Computed values

Compound; Symmetry; Method; net spin moment [μB/atom]; observed
HgBi2O4; No. 12; r²SCAN+D4; 0.00; -
Ti2CSb2; No. 166; r²SCAN+rVV10; 0.00; -
Cs2Se3S2; No. 19; r²SCAN+rVV10; 0.00; -
RhTcLi4Si2; No. 115; r2SCAN meta-GGA; 0.00; -
PbHfO3 (lead hafnate); No. 127; HSE06 hybrid DFT; 0.00; -
Fe2RuSi; F-43m; r2SCAN meta-GGA; 1.30; Fe2RuSi (Fm-3m): saturation moment per atom 1.218 μB (saturation magnetization at 5 K)
Ag5Te2Br; No. 62; r2SCAN meta-GGA; 0.00; -
Cd2O2F2; No. 14; r2SCAN meta-GGA; 0.00; -
defect chalcopyrite cadmium aluminum selenide; No. 82; r2SCAN meta-GGA; 0.00; -
Ga4MgNa; No. 187; r2SCAN meta-GGA; 0.00; -
AuLi2K3; No. 129; r2SCAN meta-GGA; 0.00; -
InSbO3; R-3; r2SCAN meta-GGA; 0.00; -
GaHgF4; No. 2; HSE06 hybrid DFT; 0.00; -
K6NaAs7F42; No. 147; r²SCAN+rVV10; 0.00; -
ZnNiLu2; No. 225; r2SCAN meta-GGA; 0.00; -
OsTc2Ta2Zr; No. 51; r2SCAN meta-GGA; 0.00; -